Formula & Symmetry & Method & Volume [Å³ per atom] & observed \\
\hline
phosphonium bromide (PH$_4$Br) & P4/nmm & r2SCAN+rVV10 & 12.7 & - \\
CuCo2S4 & Fd-3m & DFT (r2SCAN) & 15.0 & volume 15.14 Å³/atom (diffraction) \\
double perovskite SnMgLa$_2$O$_6$ & - & hybrid DFT (HSE06) & 12.9 & - \\
V$_9$Fe$_{10}$O$_{30}$ & P1 & r2SCAN+U & 10.3 & - \\
PdCoSrP$_2$ & Cmme & DFT (r2SCAN) & 17.9 & - \\
NbCuK$_2$Se$_4$ & Fddd & HSEsol & 28.6 & - \\
ZrCaO & P$\bar{3}$m1 & DFT (r2SCAN) & 18.5 & - \\
Fe$_3$Sc$_2$Ge$_2$Si$_3$ & P4/mnc & DFT (r2SCAN) & 14.0 & - \\